Simulation summary

Ta₂Nb₃N₅ (Amm2), (010) surface plane, 22.2 Å film by WC => calculated band-gap energy 0.00 eV
CdZnSeTe (R3m), (112̄0) surface plane, 4.4 Å film by HSE06@PBE => calculated band-gap energy 2.84 eV
PdNiGe₂ (Pmn2₁), (100) surface plane, 5.3 Å film by r2SCAN => calculated band-gap energy 0.00 eV
NbPt₂Al₃ (Pmc2₁), (110) surface plane, 3.7 Å film by PBEsol => calculated band-gap energy 0.00 eV
GaInAlN₃ (C2/m), (100) surface plane, 15.0 Å film by LDA (remark: doubtful: the gap is so narrow that the bands may be crossed or inverted) => calculated band-gap energy 0.07 eV
α-tin(II) oxide (P4/nmm), two-dimensional (2D) nanosheet, 3 layers by r2SCAN+rVV10 => calculated band-gap energy 0.59 eV; vs experiment: SnO (P4/nmm): optical gap 4.2 eV (nanostructure, 1 layer, electron energy-loss onset)
Nd₂SbO₂ (I4/mmm), (101) surface plane, 3.8 Å film by PBE => calculated band-gap energy 0.00 eV
Ta2O5 (Cmmm), (010) surface, 19.7 Å film by PBE => calculated band-gap energy 1.00 eV; vs experiment: bulk Ta2O5 (phase not stated): band gap 4.0 eV
BaCd₂Sb₂ (P3̄m1), (101̄1) surface plane, 7.3 Å film by LDA => calculated band-gap energy 0.67 eV
In2S3 (R-3m), sheet, 3 layers by PBE+D3(BJ) => calculated band-gap energy 0.72 eV; vs experiment: bulk In2S3 (I41/amd): band gap 2.1 eV
NaSnN (P6₃mc), (112̄0) surface plane, 6.6 Å film by HSE06 => calculated band-gap energy 1.35 eV
WMo₄C₅ (Amm2) by PBEsol => calculated band-gap energy 0.00 eV
InGaS₂ (Pmn2₁), (100) surface plane, 9.4 Å film by HSE06@PBE => calculated band-gap energy 2.00 eV
LiMgPdHg (F4̄3m) by PBEsol => calculated band-gap energy 0.00 eV
AlN (aluminium nitride), slab cut parallel to the (101̄0) plane, about 14 Å thick by PBE+D3 => calculated band-gap energy 2.69 eV
WMoS4 (Pmmn), sheet, 2 layers by HSEsol => calculated band-gap energy 1.84 eV; vs experiment: WMoS4 (alloy, P63/mmc): band gap 2.2 eV (1 layer, 300 K, scanning tunnelling spectroscopy)